Computed values

ZnSnS3 (R3c, No. 161) by HSE06@PBE => calculated bandgap 1.22 eV
Al2NP (P3m1, No. 156) by PBEsol => ΔHf -0.74 eV per atom
potassium orthostannate (P-1, No. 2), -1.5% equibiaxial strain in (001), other strain components zero by PBEsol (remark: doubtful) => orientationally averaged effective hole mass (harmonic average) 3.760 m0
LiAsF6 (R-3), +1% biaxial strain in the (10-10) plane by CHGNet 0.3.0+D3(BJ) (machine-learned potential) => average volume per atom 11.8 Å3/atom
tiemannite (mercury selenide), under biaxial strain of +1.2% in the (001) plane by r2SCAN => average volume per atom 29.8 Å3/atom; vs experimental value: unstrained HgSe (F-43m): volume 28.07 Å³/atom (diffraction)
Ag2LiScCl6 (Fm-3m), at 4.5 GPa by HSE06 => calculated min. direct gap 3.162 eV
Ni2B2O5 (P-1, No. 2) by r2SCAN => net magnetic moment μ 0.22 μ_B/atom
α′-FeCo by EAM (force field) => average volume per atom 11.4 Å3/atom; vs experimental value: volume 11.66 Å³/atom (diffraction)
indium (I-43d, No. 220) by optB88-vdW => average volume per atom 28.6 Å3/atom; vs experimental value: In (I4/mmm): volume 26.02 Å³/atom (diffraction)
GaAlAs2 (Cc, No. 9) by PBEsol => E − E(Cm ordering) 0.001 meV atom⁻¹
TaNbS5 (Amm2) by r2SCAN (remark: doubtful: it includes the strain energy of another functional's geometry) => ΔHf -0.72 eV per atom
SnGeHf2O6, sheet, +0.5% biaxial strain in its plane by r2SCAN (remark: doubtful) => electron affinity 2.64 eV
1T-tin disulfide, -2.4% equibiaxial strain in (0001), other strain components zero by GW (G₀W₀@PBE) => calculated min. direct gap 2.785 eV; vs experimental value: unstrained SnS2 (CdI2 type, P-3m1): smallest direct gap 2.88 eV (single crystal, forbidden direct transitions, optical absorption)
In2PAs (I-42d) by PBEsol => ΔHf -0.20 eV per atom
magnesium fluoride (P-3m1, No. 164) by GW (G₀W₀@PBE) => calculated min. direct gap 11.03 eV; vs experimental value: MgF2 (P42/mnm): optical gap 11.8 eV (single crystal, approximate one-photon absorption edge)
Fe2AuGa (P4/mmm, No. 123), with the lattice vectors of Re2AuGa by PBEsol => net magnetic moment μ 1.24 μ_B/atom
TaNbP2 (Imm2, No. 44) by PW91 => ΔHf -0.99 eV per atom
tin dioxide (P4_2/nmc, No. 137) by HSE06 => calculated min. direct gap 2.563 eV; vs experimental value: SnO2 (P42/mnm): band gap 3.6 eV (n-type)
Ni6TlAlN2 (P4/mmm), +0.75% biaxial strain in the (001) plane by r2SCAN => average volume per atom 11.1 Å3/atom
Ga2AlN3 (Cm, No. 8) by PBE+D3(BJ) (remark: doubtful: it includes the strain energy of another functional's geometry) => E − E(Imm2 ordering) 2.897 meV atom⁻¹
cubic lanthanum titanium trioxide (Pm-3m, No. 221) by LDA => electronic DOS in a window of about ±0.2 eV centered on the Fermi energy 0.419 states/eV per atom
KLiCrCl6 (F-43m, No. 216) by PBEsol => ΔHf -1.30 eV per atom
Zr4S3Se5 (P3m1, No. 156) by PBE+D3(BJ) (remark: doubtful) => electronic DOS in a window of about ±0.4 eV centered on the Fermi energy 0.268 states/eV per atom
BiVSe4 (Cmcm, No. 63) by PBE => average volume per atom 33.3 Å3/atom